Simulation summary

D022 ZrAl3 (space group I4/mmm) by PET-OMAD-S (machine-learned potential) => enthalpy of formation -0.47 eV/atom [lab value: ZrAl3 (D023 tetragonal (tI16), I4/mmm): formation enthalpy = -206.4 kJ/mol (298 K, solution calorimetry in liquid Al)]
B2AsSb (space group R3m) by LDA => enthalpy of formation 0.22 eV/atom
Ga3PAs2 (space group Imm2) by r2SCAN+rVV10 (remark: doubtful: it includes the strain energy of another functional's geometry) => enthalpy of formation -0.45 eV/atom
Ti3Co (space group Pm-3m) by PBE => enthalpy of formation 0.01 eV/atom
ordered SrZr0.5Ti0.5O3 (space group Pmm2) by PBE => enthalpy of formation -3.21 eV/atom
Cd3SeTe2 (space group Imm2) by r2SCAN+D4 (remark: doubtful: it includes the strain energy of another functional's geometry) => enthalpy of formation -0.59 eV/atom
ordered In0.75Al0.25As0.25P0.5Sb0.25 (space group Ima2) by r2SCAN => enthalpy of formation -0.36 eV/atom
KF (space group Fm-3m) by SevenNet-l3i5 (machine-learned potential) => enthalpy of formation -2.78 eV/atom [lab value: formation enthalpy = -134.46 kcal/mol, or -2.9154 eV/atom (rock-salt)]
MnPSe3 (space group C2/m), sheet, 1 layer by LDA (remark: doubtful: it includes the strain energy of another functional's geometry) => enthalpy of formation -0.15 eV/atom
ordered Hf0.75Zr0.25S3, ultrathin sheet by vdW-DF2 (remark: doubtful: it includes the strain energy of another functional's geometry) => enthalpy of formation -1.30 eV/atom
Ti4PdPt3Sn4 (space group P-43m) by rSCAN => enthalpy of formation -0.85 eV/atom
SnGeBi4Te8 (space group C2/m), sheet, 1 layer by PET-OMAD-S (machine-learned potential) (remark: doubtful: it includes the strain energy of another functional's geometry) => enthalpy of formation -0.19 eV/atom
NiPtCd2Al8 (space group P2/m) by PET-OMat-S (machine-learned potential) => enthalpy of formation -0.24 eV/atom
Mn4CoNi3Al4Si4 (space group P-43m) by PET-OMat-S (machine-learned potential) => enthalpy of formation -0.42 eV/atom
BaPbSn2O6 (space group I-42m) by PBE => enthalpy of formation -1.72 eV/atom
TaNb5N6 (space group P-62m) by PBEsol => enthalpy of formation -1.35 eV/atom
LaScNb2O8 (space group C2) by PBEsol (remark: doubtful: it includes the strain energy of another functional's geometry) => enthalpy of formation -3.10 eV/atom
NbSe2 (space group P6_3/mmc) by PBE+D3(BJ) => enthalpy of formation -0.85 eV/atom
HfTiSi2O8 (space group I-4m2) by PBE => enthalpy of formation -2.98 eV/atom
In2AlGaO6 (space group R3) by r2SCAN (remark: doubtful: it includes the strain energy of another functional's geometry) => enthalpy of formation -2.21 eV/atom
Th2Al (space group I4/mcm) by r2SCAN => enthalpy of formation -0.27 eV/atom
VGe2 (space group P6_222) by PBEsol => enthalpy of formation -0.28 eV/atom
BaNbSbO6 (space group P312) by r2SCAN => enthalpy of formation -2.55 eV/atom
Ag6GaSn (space group P-6m2) by PET-OMat-S (machine-learned potential) => enthalpy of formation -0.01 eV/atom